Calculated properties

## MgK2ZnH4F2 (space group I4/mmm)
DFT-PBEsol results
cell volume per atom: 12 Å^3/atom

## Hf$_2$NiSn$_3$ (space group R$\bar{3}$m)
PET-OMat-S (machine-learned potential) results
lowest zone-center optical phonon frequency (negative if imaginary): -68.17 cm-1

## ZrAuGa (space group F$\bar{4}$3m), +1.5% uniaxial strain along [001]
DFT-HSE06 results
calculated band gap: 0.9 eV

## YRuSi (space group P-6m2)
BEEF-vdW results
electronic DOS in a window of about ±0.2 eV centered on the Fermi energy: 0.865 states/eV per atom
average Fermi velocity: 3.336 10⁵ m/s

## InBSb$_2$ (space group P$\bar{4}$m2), +1% uniaxial strain along [100]
DFT-PBEsol results
cell volume per atom: 25 Å^3/atom

## ScInN2 (space group I41/amd)
DFT (LDA) results
remark: doubtful: it includes the strain energy of another functional's geometry
E$_{form}$: -1.1 eV/atom

## BeO (space group P42/mnm), +1% uniaxial strain along [110]
PET-MAD-S 1.6 (machine-learned potential) results
remark: without LO-TO splitting
top zone-centre optical mode: 990 cm-1
lab value: unstrained BeO (bromellite, P63mc): highest zone-centre phonon = 1097 cm⁻¹ (Raman)

## Mg$_3$Rh$_2$Ni (space group Cmmm)
DFT-PBEsol results
electronic DOS in a window of about ±0.2 eV centered on the Fermi energy: 0.483 states/eV per atom
Voigt–Reuss–Hill shear modulus: 60.13 GPa
polycrystalline Young's modulus (Hill): 154.1 GPa
ħω_p (directional average): 5.518 eV
orientation-averaged ρλ product: 10.31 10⁻¹⁶ Ω m²
ν (Hill average): 0.281

## NaAlH$_4$ (space group Cmcm)
DD-RSH-CAM results
calculated band gap: 8.0 eV

## LiAgTe (space group Cmme)
MACE-MPA-0 (machine-learned potential) results
lowest zone-center optical phonon frequency (negative if imaginary): 19.56 cm-1

## β-HgS, +2% biaxial strain in the (001) plane
DFT-PBEsol results
cell volume per atom: 26 Å^3/atom
lab value: unstrained HgS (F-43m): volume = 25.05 Å³/atom (diffraction)

## grossite (CaAl$_4$O$_7$)
SCAN+rVV10 results
remark: doubtful: it includes the strain energy of another functional's geometry
E$_{form}$: -3.4 eV/atom
lab value: formation enthalpy = -4023.8 kJ/mol (298 K)

## CdZn$_2$Se$_3$ (space group P3m1), at 1.5 GPa
PBEsol+D3(BJ) results
remark: without LO-TO splitting
top zone-centre optical mode: 250 cm-1

## YRh$_2$Sn (space group I4/mmm)
r²SCAN+rVV10 results
electronic DOS in a window of about ±0.2 eV centered on the Fermi energy: 0.363 states/eV per atom
average Fermi velocity: 5.826 10⁵ m/s

## CsHO (space group Cmc2$_1$), +3% biaxial strain in the (001) plane
DFT-r2SCAN results
cell volume per atom: 19 Å^3/atom

## ZnS (space group P63mc), +1% biaxial strain in the (0001) plane
PBEsol0 results
calculated direct band gap: 3.795 eV
lab value: unstrained ZnS (sphalerite, F-43m): band gap = 3.6 eV

## ordered Sn$_{0.8}$Ge$_{0.2}$Te (space group R$\bar{3}$m)
PBE0 results
cell volume per atom: 31 Å^3/atom

## Zn$_2$Ge (space group Fm$\bar{3}$m)
PET-MAD-S 1.6 (machine-learned potential) results
bulk elastic modulus: 69 GPa

## ordered GaAs$_{0.4}$Sb$_{0.6}$ (space group Imm2), on the lattice of In5As2Sb3
DFT-PBEsol results
electronic DOS in a window of about ±0.2 eV centered on the Fermi energy: 0.053 states/eV per atom

## Al$_4$InNPAs$_3$ (space group Cm)
DFT-PBEsol results
electron band mass: 0.12 m0

## BeZnTeS (space group Cm)
DFT-r2SCAN results
cell volume per atom: 21 Å^3/atom

## SrRhNi (space group Imma)
PET-OMat-S (machine-learned potential) results
bulk elastic modulus: 89 GPa

## VWP$_2$ (space group P$\bar{3}$m1)
r²SCAN-L results
cell volume per atom: 14 Å^3/atom

## CaZn5Te6 (space group P3m1)
TASK results
calculated direct band gap: 2.480 eV

## In2AlNAs2 (space group I-4m2), +0.5% biaxial strain in the (001) plane
DFT-r2SCAN results
remark: without LO-TO splitting
top zone-centre optical mode: 427 cm-1

## Ti$_2$PSe$_2$ (space group C2/m)
DFT-r2SCAN results
electronic DOS in a window of about ±0.4 eV centered on the Fermi energy: 0.373 states/eV per atom

## CaTiO3 (space group Imma)
evGW0@r²SCAN results
calculated band gap: 4.3 eV
lab value: CaTiO3 (Pnma): band gap = 3.62 eV

## LaMnSbO$_6$ (space group P312)
MS0 results
total magnetic moment per atom: 0.3 μB per atom

## CrTiSi3C5 (space group P3m1)
DFT-PBEsol results
total magnetic moment per atom: 0.2 μB per atom

## MgCdZn$_2$S$_4$ (space group R3m)
DFT-r2SCAN results
E$_{form}$: -1.1 eV/atom

## Ag2CdSnSe4 (space group Pm)
DFT-r2SCAN results
ρ$_{calc}$: 5.600 g/cm³
mean NN distance: 2.572 Å
lattice parameter a: 7.064 Å
unit-cell edge length b: 4.227 Å
lattice parameter c: 7.574 Å
lattice angle β of the conventional cell: 90.41 degrees
lab value: Ag2CdSnSe4 (orthorhombic, Cmc21): density = 5.821 g/cm³ (calculated from X-ray cell)

## MnAlF5 (space group Immm)
DD-r²SCANH results
calculated band gap: 9.6 eV